Computed values

VGe2As (space group R3m), sheet, 1 layer
functional: rev-vdW-DF2
cleavage energy E_cl: 0.65 J/m^2

PdPtCd4MgZn (space group Fmm2)
functional: PET-OMAD-S (machine-learned potential)
E_f: -0.26 eV per atom

monoclinic YTaBr8 (space group P2)
functional: PBE+D3(BJ)
average volume per atom: 32.5 Å³ per atom

orthorhombic ordered Hf0.8Zr0.2N (space group Immm)
functional: MACE-MPA-0 (machine-learned potential)
lowest Γ-point phonon frequency excluding acoustic modes (imaginary reported as negative): 80.11 cm⁻¹

trigonal Ga3P2As (space group P3m1), (11-20) face, t_film = 7.8 Å
functional: DFT-PBEsol
calculated E_g: 1.04 eV

Mn3Fe2RuAs3 (space group Amm2)
functional: DFT-PBE
mean separation ⟨d⟩ between ruthenium and its 4 closest neighbors: 2.432 Å

monoclinic HfSnS2Se2 (space group P2/m), nanosheet, 1L
functional: DFT-HSE06
remark: doubtful: the gap is so narrow that the bands may be crossed or inverted
calculated E_g^dir: 0.897 eV

AlSb, (110) thin film, approximately 13 Å thick, with N on the outermost Sb sites
functional: r²SCAN+rVV10
electron work function: 4.79 eV

pyrite-type CdS2, (001) face, t_film = 12.6 Å
functional: PBE+rVV10L
ionization potential (IP): 5.01 eV

monoclinic Sn2GeSeTe2 (space group P2_1/m), (010) face, t_film = 4.3 Å
functional: HSE06@PBE
calculated E_g^dir: 1.347 eV

KF (space group Fm-3m), (001) surface, 21.3 Å film
functional: WC
remark: doubtful: it includes the strain energy of another functional's geometry
surface energy: 0.17 J/m^2

rocksalt LiCl (space group Fm-3m), (110) face, t_film = 12.6 Å
functional: PBE+D3
EA: 1.15 eV

HfTiSiGe (space group Pm)
functional: MACE-MPA-0 (machine-learned potential)
lowest Γ-point phonon frequency excluding acoustic modes (imaginary reported as negative): 96.91 cm⁻¹

rhombohedral MgZnSSe (space group R3m), (11-20) face, t_film = 8.1 Å
functional: DFT-r2SCAN
ionization potential (IP): 6.36 eV

rhombohedral GeSb2Se2Te2 (space group R-3m), As(Se) center, 1 of 8 replaced
functional: optB88-vdW
remark: doubtful: it includes the strain energy of another functional's geometry
substitutional energy: 0.69 eV

ordered Cd0.5Hg0.5S, (11-20) thin film, ~8 Å thick ({110} of the parent cubic lattice), outermost S replaced by Se
functional: HSE06@PBE
calculated E_g: 1.76 eV

Hf2S2TeSe, nanosheet
functional: RPBE
ionization potential (IP): 5.08 eV

Sc4HfZrO10 (space group Amm2)
functional: DFT-r2SCAN
harmonic mean of the directional hole effective masses: 1.611 m_0

SnO2 (space group P3121), (0001) surface, 6.4 Å film
functional: SevenNet-0 (machine-learned potential)
surface energy: 0.70 J/m^2

monoclinic Cd2Hg3Se2Te3 (space group Cm)
functional: DFT-PBE
Voigt–Reuss–Hill shear modulus: 13.48 GPa
Hill-averaged Young's modulus: 36.12 GPa
Poisson's ratio from the Hill-averaged bulk and shear moduli: 0.339
v_L (polycrystal): 2.878 km s⁻¹
transverse wave speed c_T in a polycrystalline solid: 1.419 km s⁻¹
elastic-constant Debye temperature T_D: 146.6 K

W2HfSnS8 (space group C2/m)
functional: DFT-r2SCAN
DOS near E_F (about ±0.4 eV): 0.390 states/eV per atom

SiS2-type BeCl2
functional: r²SCAN+D3(BJ)
calculated E_g: 7.08 eV

rhombohedral CrF3 (space group R-3c), (10-10) face, t_film = 7.1 Å
functional: AM05
highest spin magnetic moment among all atomic sites: 2.877 Bohr magnetons

lonsdaleite (C) (space group P63/mmc), (0001) surface, 12.5 Å film, hydrogen-capped
functional: DFT-r2SCAN
surface energy referenced to the bulk and molecular H2: -1.022 J/m^2

cubic Mg4AgAu3 (space group Im-3m)
functional: SevenNet-l3i5 (machine-learned potential)
bulk modulus B_0: 78 GPa

monoclinic AlSe (space group C2/m), nanosheet, 5-layer-thick film
functional: r²SCAN+D3(BJ)
EA: 3.47 eV

monoclinic ordered Si1.5Ge0.5C (space group Pm)
functional: DFT-PBE
average volume per atom: 13.8 Å³ per atom

orthorhombic VCr3B3C (space group Amm2), (010) face, t_film = 5.9 Å
functional: DFT-PBEsol
remark: doubtful
mean nearest-neighbour (NN) spacing: 1.891 Å
slab thickness between the outermost nuclei: 4.475 Å
separation of the closest pair of atoms: 1.612 Å

rhombohedral CoNiSi4 (space group R-3m), Ge(Si) center (10-fold site), 1 of 16 replaced
functional: DFT-PBEsol
substitutional energy: 0.75 eV

orthorhombic GeS (space group Pnma), nanosheet, 2-layer-thick film
functional: rev-vdW-DF2
calculated E_g^dir: 1.431 eV
lab value: bulk GeS (Pnma): smallest direct gap = 1.6 eV (single crystal, room-temperature absorption)

orthorhombic FeNiB2 (space group Pmn2_1), (100) face, t_film = 9.2 Å
functional: DFT-PBEsol
remark: doubtful
DOS near E_F (about ±0.2 eV): 0.499 states/eV per atom

Cd4MgZnSe2Te4 (space group P3m1)
functional: PET-OMAD-S (machine-learned potential)
bulk modulus B_0: 43 GPa